{"compound": "CsCl-type LuIr", "method": "DFT (LDA)", "remark": "without LO-TO splitting", "highest optical phonon frequency at Γ [cm^-1]": 134}
{"compound": "RuMoCN", "space_group": "P63mc", "method": "SevenNet-l3i5 (machine-learned potential)", "remark": "without LO-TO splitting", "highest optical phonon frequency at Γ [cm^-1]": 623}
{"compound": "kotulskite (PdTe)", "space_group": "P63/mmc", "method": "WC", "remark": "without LO-TO splitting", "highest optical phonon frequency at Γ [cm^-1]": 184}
{"compound": "AlBNP", "space_group": "#187", "method": "PBE+D3(BJ)", "remark": "without LO-TO splitting", "highest optical phonon frequency at Γ [cm^-1]": 1022}
{"compound": "RuNiAl2", "space_group": "#123", "system": "under +4.5% shear between [100] and [001]", "method": "MACE-MPA-0 (machine-learned potential)", "remark": "without LO-TO splitting", "highest optical phonon frequency at Γ [cm^-1]": 379}
{"compound": "NbSi3CGe3", "space_group": "#160", "method": "GFN1-xTB (tight binding)", "remark": "without LO-TO splitting", "highest optical phonon frequency at Γ [cm^-1]": 682}
{"compound": "ZrPtS4", "system": "nanosheet, uniaxial strain of +2% in the sheet plane, transverse to the shortest primitive vector, no Poisson relaxation", "method": "DFT-PBEsol", "remark": "without LO-TO splitting", "highest optical phonon frequency at Γ [cm^-1]": 327}
{"compound": "CuNbO3", "space_group": "#63", "method": "MACE-MPA-0 (machine-learned potential)", "remark": "without LO-TO splitting", "highest optical phonon frequency at Γ [cm^-1]": 804}
{"compound": "La2YAlO6", "space_group": "#156", "method": "MACE-MPA-0 (machine-learned potential)", "remark": "without LO-TO splitting", "highest optical phonon frequency at Γ [cm^-1]": 692}
{"compound": "MoSeTe", "space_group": "#187", "method": "DFT (LDA)", "remark": "without LO-TO splitting", "highest optical phonon frequency at Γ [cm^-1]": 336}
{"compound": "Re3P2S3", "space_group": "#189", "method": "PET-OMAD-S (machine-learned potential)", "remark": "without LO-TO splitting", "highest optical phonon frequency at Γ [cm^-1]": 412}
{"compound": "MgGeN2", "space_group": "#160", "system": "+1.6% equibiaxial strain in (0001)", "method": "MACE-MPA-0+D3(BJ) (machine-learned potential)", "remark": "without LO-TO splitting", "highest optical phonon frequency at Γ [cm^-1]": 788}
{"compound": "W2Mo2Se7Te", "space_group": "#156", "method": "PET-MAD-S 1.6+D3(BJ) (machine-learned potential)", "remark": "without LO-TO splitting", "highest optical phonon frequency at Γ [cm^-1]": 352}
{"compound": "osbornite (TiN)", "method": "DFT-PBEsol", "remark": "without LO-TO splitting", "highest optical phonon frequency at Γ [cm^-1]": 537}
{"compound": "NaLuS2", "space_group": "#166", "system": "under +1.2% shear between [1-100] and [11-20]", "method": "DFT-r2SCAN", "remark": "without LO-TO splitting", "highest optical phonon frequency at Γ [cm^-1]": 290}
{"compound": "PtFeNi6", "space_group": "#65", "method": "SevenNet-0 (machine-learned potential)", "remark": "without LO-TO splitting", "highest optical phonon frequency at Γ [cm^-1]": 260}
{"compound": "rock-salt ScN", "space_group": "#225", "system": "(001) in-plane biaxial strain of +3%, no out-of-plane cell relaxation", "method": "DFT (LDA)", "remark": "without LO-TO splitting", "highest optical phonon frequency at Γ [cm^-1]": 323, "experimental value": "ScN (Fm-3m): highest zone-centre phonon = 340.7 cm⁻¹ (film, spectroscopic ellipsometry)"}
{"compound": "cubic SrTiO3", "space_group": "#221", "system": "uniaxial strain ∥ [001]: +1%", "method": "DFT-PBE", "remark": "without LO-TO splitting", "highest optical phonon frequency at Γ [cm^-1]": 509, "experimental value": "unstrained SrTiO3 (cubic perovskite, Pm-3m): highest zone-centre phonon = 546 cm⁻¹ (earlier experimental reports)"}
{"compound": "Al4PSbAs2", "space_group": "#82", "system": "(001) in-plane biaxial strain of +2.4%, no out-of-plane cell relaxation", "method": "DFT-PBEsol", "remark": "without LO-TO splitting", "highest optical phonon frequency at Γ [cm^-1]": 363}
{"compound": "Fe2CoPd", "space_group": "#139", "method": "PET-OMat-S (machine-learned potential)", "remark": "without LO-TO splitting", "highest optical phonon frequency at Γ [cm^-1]": 249}
{"compound": "RbVCl3", "space_group": "#194", "method": "MACE-MPA-0 (machine-learned potential)", "remark": "without LO-TO splitting", "highest optical phonon frequency at Γ [cm^-1]": 256}
{"compound": "2H-SiC", "system": "uniaxial strain ∥ [11-20]: -0.5%", "method": "GFN1-xTB (tight binding)", "remark": "without LO-TO splitting", "highest optical phonon frequency at Γ [cm^-1]": 714, "experimental value": "unstrained SiC (3-layer polytype, F-43m): highest zone-centre phonon = 795 cm⁻¹ (Raman)"}
{"compound": "HfZrTi2N4", "space_group": "Pmmm", "system": "+1.6% biaxial strain in the (010) plane, other dimensions held", "method": "MACE-MPA-0 (machine-learned potential)", "remark": "without LO-TO splitting", "highest optical phonon frequency at Γ [cm^-1]": 530}
{"compound": "YScN2", "space_group": "#123", "system": "[100] axis strained by -4.5%, remaining dimensions unchanged", "method": "DFT-PBE", "remark": "without LO-TO splitting", "highest optical phonon frequency at Γ [cm^-1]": 527}